DFT results

crystal & space group & method & result & measured \\
\hline
La2NiO4 & P42/ncm & r2SCAN+U & maximum sphere-projected spin moment 1.61 μB; average spin splitting within 1 eV below the valence band maximum 0.005 eV; average spin splitting within 1 eV above the conduction band minimum 0.006 eV; stabilization energy of the best altermagnetic state over the best competing magnetic state 0.0 meV per magnetic atom & ordered moment = 1.7 μB (for Ni, roughly) \\
CrCoZn2 & P4mm & r²SCAN & maximum sphere-projected spin moment 2.69 μB & - \\